Within r2SCAN, strontium oxide (P-3m1) is found to have a ρ_calc of 5.02 g/cc, an energy above the lowest-energy combination of other phases of 20 meV atom⁻¹ and a cohesive energy of 5.27 eV per atom. Experiment gives SrO (Fm-3m) a cohesive energy of 5.18 eV per atom (with the zero-point motion left in, extrapolated to 0 K, from enthalpies of formation and atomisation). Experiment gives SrO (rock salt, Fm-3m) a density of 5.009 g/cm³ (298 K, X-ray density).
Within r2SCAN, Mo2TcGe3Si3 (P212121) is found to have a ρ_calc of 7.42 g/cc, an energy above the lowest-energy combination of other phases of 40 meV atom⁻¹, a cohesive energy of 5.10 eV per atom and an electronic DOS g(EF) of 0.23 per eV per atom.
RbBaSbO4 (P212121) was studied in r2SCAN, where its ρ_calc equals 5.02 g/cc, its energy above the lowest-energy combination of other phases equals 16 meV atom⁻¹ and its cohesive energy equals 4.49 eV per atom.
Within r2SCAN, silicon disulfide (P42/nmc) is found to have a ρ_calc of 1.83 g/cc and a cohesive energy of 4.25 eV per atom. In experiments on SiS2 (Ibam), the cohesive energy is 4.21 eV per atom (heats of formation). In experiments on SiS2 (orthorhombic, Ibam), the density is 2.04 g/cm³.
HfCd (P4mm) was studied in r2SCAN, where its ρ_calc equals 11.33 g/cc, its energy above the lowest-energy combination of other phases equals 10 meV atom⁻¹, its cohesive energy equals 3.80 eV per atom and its electronic DOS g(EF) equals 0.50 per eV per atom.
Within r2SCAN+rVV10, CsBa16O16 (Cmmm) is found to have a ρ_calc of 4.96 g/cc, an energy above the lowest-energy combination of other phases of 96 meV atom⁻¹, a cohesive energy of 5.13 eV per atom and an electronic DOS g(EF) of 0.04 per eV per atom.
NiOsIr (Imm2) was studied in r2SCAN, where its ρ_calc equals 18.86 g/cc, its energy above the lowest-energy combination of other phases equals 26 meV atom⁻¹, its cohesive energy equals 6.62 eV per atom and its electronic DOS g(EF) equals 0.72 per eV per atom.
Within r2SCAN+rVV10, PbBi2(TeO6)(SeO4)2 (P-31c) is found to have a ρ_calc of 6.05 g/cc, an energy above the lowest-energy combination of other phases of 108 meV atom⁻¹ and a cohesive energy of 3.76 eV per atom.
Within r2SCAN, Co4Pt20BP3 (P4/mmm) is found to have a ρ_calc of 17.19 g/cc, an energy above the lowest-energy combination of other phases of 21 meV atom⁻¹, a cohesive energy of 5.58 eV per atom and an electronic DOS g(EF) of 0.48 per eV per atom.
Within r2SCAN, YCuMg3S5 (Cmcm) is found to have a ρ_calc of 3.51 g/cc, an energy above the lowest-energy combination of other phases of 41 meV atom⁻¹ and a cohesive energy of 4.40 eV per atom.
ScFeGe (P-62m) was studied in r2SCAN, where its ρ_calc equals 5.87 g/cc, its cohesive energy equals 4.76 eV per atom and its electronic DOS g(EF) equals 0.242 per eV per atom.
3R-cuprous aluminate was studied in r2SCAN+rVV10, where its ρ_calc equals 5.18 g/cc, its energy above the lowest-energy combination of other phases equals -20 meV atom⁻¹ and its cohesive energy equals 5.72 eV per atom. In experiments on it, the density is 5.104 g/cm³ (rhombohedral, X-ray).
Within r2SCAN, Zr3O5(SO3) (P21/c) is found to have a ρ_calc of 4.87 g/cc and a cohesive energy of 6.57 eV per atom.
Within r2SCAN, Rb2MgAlGe2 (Pmma) is found to have a ρ_calc of 3.08 g/cc, an energy above the lowest-energy combination of other phases of 150 meV atom⁻¹, a cohesive energy of 2.53 eV per atom and an electronic DOS g(EF) of 0.47 per eV per atom.
Within r2SCAN+rVV10, Ca2LaAgAsBr5 (P-3m1) is found to have a ρ_calc of 4.33 g/cc, an energy above the lowest-energy combination of other phases of 31 meV atom⁻¹ and a cohesive energy of 4.14 eV per atom.
vanadium(V) oxide (P42/m) was studied in r2SCAN+U+rVV10, where its ρ_calc equals 3.89 g/cc and its energy above the lowest-energy combination of other phases equals 60 meV atom⁻¹. As measured, V2O5 (Pmmn) has a density of 3370 kg/m³ (298 K).